We ran DFT (PBE) on La$_{5}$Pb$_{3}$ in P6$_{3}$/mcm and found that its volume is 36 A^3/atom.
We ran BLYP on NaYAsBr in R3m (at 2 GPa) and found that its volume is 27 A^3/atom.
When MgCdZn$_{2}$S$_{4}$ in P3m1 (-0.75% uniaxial strain along [11-20]) is calculated with SevenNet-l3i5 (machine-learned potential), the volume is 22 A^3/atom.
When MnFe$_{2}$Si in Fm$\bar{3}$m (-2% uniaxial strain along [111]) is calculated with DFT (PBEsol), the volume is 10 A^3/atom. As measured, unstrained MnFe2Si (Fm-3m) has a volume of 10.92 Å³/atom (diffraction).
We ran PBE+D3(BJ) on CdZrO$_{2}$Br$_{2}$ in P4mm and found that its volume is 19 A^3/atom.
When L12 AuCu3 in Pm-3m (at 8 GPa) is calculated with EAM (force field), the volume is 13 A^3/atom. Measurements on AuCu3 (Pm-3m) at ambient pressure find a volume of 13.08 Å³/atom (diffraction).
When TiMoN in Imma (+1% uniaxial strain along [010]) is calculated with DFT (PBEsol), the volume is 12 A^3/atom.
When GeSi$_{3}$ in R3m (at 2 GPa) is calculated with GFN1-xTB (tight binding), the volume is 22 A^3/atom.
When TiCrTe$_{2}$ in P$\bar{3}$m1 is calculated with MACE-MPA-0 (machine-learned potential) (remark: doubtful: it relaxed to a cell whose proportions differ from the given one's by over 8%), the volume is 23 A^3/atom.
We ran BLYP on NaSn$_{2}$As$_{2}$ in R$\bar{3}$m (-0.5% biaxial strain in the (0001) plane) and found that its volume is 29 A^3/atom. Experiment gives unstrained NaSn2As2 (R-3m) a volume of 25.55 Å³/atom (diffraction).
We ran DFT (PBE) on Ba$_{2}$SrZr$_{3}$O$_{9}$ in P$\bar{3}$m1 and found that its volume is 15 A^3/atom.
We ran GFN1-xTB (tight binding) on ScTi$_{3}$N$_{4}$ in Pm$\bar{3}$m and found that its volume is 9 A^3/atom.
When MoW2S9 in Cmmm (at 4 GPa) is calculated with DFT (PBE), the volume is 27 A^3/atom.
When MnFeNi$_{2}$ in Pmmm is calculated with DFT (PBEsol), the volume is 11 A^3/atom.
We ran DFT (PBE) on kesterite Cu$_{2}$ZnSnS$_{4}$ and found that its volume is 21 A^3/atom. Measurements on Cu2ZnSnS4 (I-4) find a volume of 20.02 Å³/atom (293 K, diffraction).
We ran PBE+D3(BJ) on Hf2SSe3 in P3m1 and found that its volume is 24 A^3/atom.
We ran PET-MAD-S 1.6 (machine-learned potential) on KCu2TaSe4 in Ama2 (-1% biaxial strain in the (010) plane) and found that its volume is 26 A^3/atom. Experiment gives unstrained KCu2TaSe4 (Ama2) a volume of 25.52 Å³/atom (diffraction).
When Al$_{2}$B$_{2}$N$_{3}$P in P$\bar{6}$m2 is calculated with rVV10, the volume is 16 A^3/atom.
We ran Stillinger-Weber (force field) on Cd$_{3}$Hg$_{3}$Zn$_{2}$Se$_{8}$ in Cmm2 (+0.8% biaxial strain in the (001) plane) and found that its volume is 27 A^3/atom.
We ran DFT (PBEsol) on K2CoNiF6 in P4/mmm (+1% biaxial strain in the (001) plane) (remark: doubtful: the cells may be in different spin or electronic states, so their differences needn't come from the stated change) and found that its volume is 13 A^3/atom.
When Fe$_{2}$Co$_{2}$Ni in I4mm is calculated with DFT-LDA, the volume is 10 A^3/atom.
We ran DFT (PBE) on Ba$_{3}$CaAs$_{2}$O in P4/mmm and found that its volume is 37 A^3/atom.
When C14 Laves phase TaCo$_{2}$ is calculated with DFT (PBEsol), the volume is 12 A^3/atom. When TaCo2 (Fd-3m) is measured, the volume is 12.59 Å³/atom (diffraction).
We ran PW91 on NaNbO$_{3}$ in R3m and found that its volume is 13 A^3/atom. As measured, NaNbO3 (Pbcm) has a volume of 11.88 Å³/atom (diffraction).